Simulation summary

Crystal & Space group & Case & Method & Remark & Volume per atom [Å^3/atom] & experiment \\
\hline
BiCuOTe & P4/nmm & (001)-plane biaxial strain: +0.5% & PET-OMat-S (machine-learned potential) & - & 20.1 & - \\
Ba2CaReS6 & I4/m & -3% strain applied along the [001] axis & PET-OMAD-S (machine-learned potential) & - & 23.7 & - \\
NbO8TiV2 & Pm & (010)-plane biaxial strain: -1% & DFT (PBEsol) & - & 16.6 & - \\
MnRhAsBi & P3m1 & - & PET-OMat-S (machine-learned potential) & - & 19.6 & - \\
C15 HfV2 & - & - & WC & - & 15.8 & volume = 16.54 Å³/atom (diffraction) \\
rock-salt TiN & Fm-3m & - & DFT (r2SCAN) & - & 9.5 & volume = 9.51 Å³/atom (diffraction) \\
MgCd7S6Se2 & P3m1 & - & PET-MAD-S 1.6 (machine-learned potential) & - & 25.8 & - \\
SnZnS2 & Cm & - & MACE-MPA-0+D3(BJ) (machine-learned potential) & doubtful: it relaxed to a cell whose proportions differ from the given one's by over 8% & 21.8 & - \\